Calculated properties

With DFT-HSE06, we obtain for Hf3Ta3GeSi2 [P-62m] a volume of 18 Å³/atom.
With DFT-r2SCAN, we obtain for AlIn2GaP3Sb [Pm] (-0.8% biaxial strain in the (001) plane) a volume of 25 Å³/atom.
With DFT-PBEsol, we obtain for Pu₂SOF₂ [I222] a volume of 17 Å³/atom.
Calculations on Sr₂GeO₂Te₂ [C2/m] (at p = 6 GPa) with DFT-r2SCAN yield a volume of 21 Å³/atom.
In the lab, TaC (Fm-3m) shows a volume of 11.04 Å³/atom (diffraction). With PET-OMAD-S (machine-learned potential), we obtain for rocksalt tantalum carbide [Fm3̄m] a volume of 11 Å³/atom.
Calculations on TiHfZrTaSe₈ [Cm] with rev-vdW-DF2 yield a volume of 23 Å³/atom.
Calculations on the calcium niobium oxide Ca₂NbO₄ [I4/mmm] with DFT-r2SCAN yield a volume of 13 Å³/atom.
In experiments on NbSe2 (P-6m2), the volume is 21.56 Å³/atom (diffraction). Calculations on 1T-niobium diselenide [P3̄m1] with r2SCAN+D3(BJ) yield a volume of 22 Å³/atom.
Calculations on the copper bismuth telluride Cu₃BiTe₄ [I4̄2m] with DFT-r2SCAN yield a volume of 29 Å³/atom.
Calculations on the manganese germanide Mn₅Ge [P6̄2m] with r2SCAN+rVV10 yield a volume of 11 Å³/atom.
Calculations on TlHgSbBr6 [P312] with DFT-HSE06 yield a volume of 38 Å³/atom.
Calculations on CSi₅ [R32] ((0001) in-plane biaxial strain of -1%) with SevenNet-0 (machine-learned potential) yield a volume of 16 Å³/atom.
With DFT-r2SCAN, we obtain for LiLa2TaO6 [P21/c] (at 3 GPa) a volume of 13 Å³/atom.
With DFT-PBEsol, we obtain for the Ta-Co-Ti compound TaCo₄Ti₅ [P4/mmm] a volume of 13 Å³/atom.
Calculations on the Fe-Ni compound Fe₁₃Ni [Amm2] ((100) in-plane biaxial strain of -1.5%) with PET-OMat-S (machine-learned potential) yield a volume of 10 Å³/atom.
With PET-OMat-S (machine-learned potential), we obtain for ordered CsMg₀.₅Cd₀.₅Sb₀.₇₅As₀.₂₅ [Fmm2] (at p = 1 GPa) a volume of 35 Å³/atom.